Experiment gives CO2 (Pa-3) at ambient pressure a volume of 14.82 Å³/atom (150 K, diffraction). We ran HSE06+D3 on CO2-III [Cmce] (at 4 GPa) and found that its volume is 11.8 Å³ per atom.
When Cu₂HgSSnTe₃ [#8] (+1% [010] uniaxial strain) is calculated with r2SCAN meta-GGA, the longest distance from Hg to its first shell of neighbours is 2.840 Å and the mean transverse strain is -0.300 %.
Measurements on ReO3 (Pm-3m) find a volume of 13.02 Å³/atom (diffraction). We ran r2SCAN meta-GGA on ReO3 [P6/mmm] and found that its volume is 10.3 Å³ per atom.
When CrGeMnV [#216] (-3.6% [110] uniaxial strain, lateral dimensions fixed) is calculated with r2SCAN meta-GGA (remark: doubtful), the net moment is 0.50 μB per atom.